Simulation summary

formula & space group & system & measured & theory & remark & result \\
\hline
tetragonal Ir$_{2}$Ni$_{3}$Cu$_{3}$Al$_{8}$ & P4mm & - & - & r2SCAN & - & a-axis lattice constant 4.137 angstrom; unit-cell parameter c 11.86 angstrom \\
orthorhombic CsCuBr$_{3}$ (cesium copper tribromide) & C222$_{1}$ & neutral copper monovacancy, 40-atom cell & - & r2SCAN & - & highest spin moment of any atom 0.494 Bohr magnetons \\
rhombohedral ordered Cs$_{2}$S$_{0.5}$Se$_{0.5}$ & R-3m & substitutional nitrogen impurity at the sulfur site, 1 in 4 & - & HSE06 & doubtful: it includes the strain energy of another functional's geometry & substitutional energy 5.80 eV \\
RuIr3 & P63/mmc & Ni substituting for Ir, 1 in 18 & - & PBEsol & - & a-axis lattice constant 5.414 angstrom; unit-cell parameter c 4.337 angstrom; average bond length at the dopant site (12 nearest neighbors) 2.677 angstrom; relative variation of the volume per atom -0.919 % \\
Au5Zn2Al2 & C2/m & (010) surface, 4.4 Å film & - & r2SCAN & - & work function Φ 4.63 eV \\
cubic MoCoGa & F-43m & - & - & HISS & - & calculated minimum direct band gap 0.644 eV; directional harmonic mean hole mass ⟨1/m$_{h}$*⟩⁻¹ 0.134 mₑ \\
Pt3Cu & R-3m & (11-20) surface, 5.4 Å film & - & optPBE-vdW & - & work function Φ 5.46 eV \\
Ca2AlGeAs & P-1 & neutral As vacancy, 30-atom cell, from the pure elements & - & LAK & doubtful: it includes the strain energy of another functional's geometry & energy of formation 3.15 eV \\
Zr3Co2PdAl3 & P31m & - & - & r2SCAN & - & a-axis lattice constant 6.980 angstrom; unit-cell parameter c 3.475 angstrom \\
monoclinic Pt$_{7}$Ni$_{5}$ & P2/m & neutral platinum monovacancy (next to 2 Ni and 10 Pt), 24-atom cell, Pt-rich & - & PBEsol & doubtful: it relaxed to a cell whose proportions differ from the given one's by over 8% & energy of formation 1.21 eV \\
Zr3GaN & Cmcm & C substituting for N, 1 in 6 & - & r2SCAN & - & substitutional energy 1.90 eV \\
rhombohedral BaMgAuAg & R3m & - & - & r2SCAN & - & E$_{f}$ -0.48 eV atom⁻¹ \\
UNCl & P4/nmm & (100) surface, 11.4 Å film & - & PBEsol & - & specific surface energy 1.02 J m⁻² \\
monoclinic La$_{2}$Ir$_{2}$Al$_{3}$ & C2/m & - & - & r2SCAN & - & calculated band gap 0.00 eV \\
tetragonal InBi (indium bismuthide) & I4/m & neutral hydrogen in an interstitial position, 24-atom cell & - & GAM & - & N(E) within ~0.4 eV of E$_{F}$ 0.499 states/eV per atom \\
Pt2Pd8Bi & C2/m & (100) surface, 13.8 Å film & - & PBEsol & - & specific surface energy 2.24 J m⁻² \\
orthorhombic NiZnGa & Pmmm & neutral nickel monovacancy, 36-atom cell & - & r2SCAN & - & N(E) within ~0.4 eV of E$_{F}$ 0.357 states/eV per atom \\
(010)-oriented monoclinic B$_{3}$PAsSb surface & Cm & 6.8 Å film & - & HISS+SOC & - & calculated band gap 1.64 eV \\
MgMo2O5 & Cmcm & Cl substituting for O (next to 1 Mg and 3 Mo), 1 in 30 & - & BEEF-vdW & doubtful: the cells may differ in a second way, such as a distortion that only some of them made, so their differences needn't come from the stated change & N(E) within ~0.4 eV of E$_{F}$ 0.338 states/eV per atom \\
antiperovskite Ca$_{3}$SnO & Pm-3m & substitutional germanium impurity at the tin site, 1 in 8 & - & PBEsol & - & substitutional energy 0.40 eV \\
Co4NiSi5 & P4/m & neutral Ni-on-Si antisite (8-fold site), 30-atom cell, from the pure elements & - & HSE06 & doubtful: it includes the strain energy of another functional's geometry & energy of formation -2.01 eV \\
orthorhombic Zr$_{3}$Ni$_{4}$Sb$_{2}$As$_{2}$ & Fmm2 & neutral antisite arsenic on the antimony sublattice, 33-atom cell, from the pure elements & - & r2SCAN & - & energy of formation -0.31 eV \\
EuCrO4 & I41/amd & - & volume 13.76 Å³/atom (diffraction) & SevenNet-0 (machine-learned potential) & - & volume per atom 15.0 Å³ per atom \\
tetragonal RbK₂Mn₂F₇ & I4/mmm & iron substituting for manganese (FeMn), 1 of 4 replaced & - & r2SCAN & not the ground state & a-axis lattice constant 4.203 angstrom; unit-cell parameter c 21.42 angstrom; average bond length at the dopant site (6 nearest neighbors) 2.070 angstrom; relative variation of the volume per atom -0.880 % \\
monoclinic ordered Rb$_{2}$Se$_{0.25}$S$_{0.25}$Te$_{0.5}$ & P2/m & - & - & PBEsol & - & volume per atom 44.6 Å³ per atom \\
MnPt4Pd3 & I4/mmm & neutral O interstitial, 32-atom cell, from the pure elements & - & vdW-DF-C09 & doubtful: it includes the strain energy of another functional's geometry & energy of formation 0.78 eV \\
TaNbW2 & Fm-3m & (110) surface, 4.5 Å film & - & r2SCAN+SOC & - & specific surface energy 3.03 J m⁻² \\
Ba3SrTa2O9 & P-3m1 & S substituting for O (6-fold site), 1 in 27 & - & PBEsol & - & substitutional energy 2.60 eV \\
Mg3In2Ga & - & (010) film, about 14 Å thick ({110} on the underlying tetragonal axes), with Al for the outermost Ga & - & TM & - & work function Φ 3.89 eV \\
(010)-oriented orthorhombic Mg$_{2}$CdS$_{2}$Se surface & Cmc2$_{1}$ & 3.6 Å film & - & PBEsol & - & ionization potential (IP) 6.15 eV \\
(010)-oriented monoclinic TaNbMoP$_{3}$ surface & Cm & 6.5 Å film & - & r2SCAN+SOC & doubtful: it includes the strain energy of another functional's geometry & specific surface energy 2.50 J m⁻² \\
Au6InSb & Pmm2 & - & - & HSE06 & doubtful: it includes the strain energy of another functional's geometry & excess enthalpy over a mechanical mixture of Pmmn Au$_{3}$In and Pmmn Au$_{3}$Sb -5.382 meV per atom \\